crystal; symmetry; system; method; calculated max. energy gap near EF [eV]; calculated gap between the highest occupied and lowest unoccupied levels [eV]; experimental value
MgZn2O3; Cm; neutral O vacancy (site 2 of 6), 36-atom cell; PBEsol; 1.823; 1.823; MgZn2O3 (alloy, P63mc): band gap 3.99 eV (film, optical transmission)
B1 N1; -; 2D slab; HSE06; 5.595; 5.595; -
rhombohedral Li1 Na1 O6 Ta2; R3; Nb substituting for Ta (site 1 of 2), 1 in 8; PBE; 3.291; 3.291; -
monoclinic Ge2 S1 Se3; C2; neutral Se interstitial, 48-atom cell; HSE06; 2.624; 2.624; -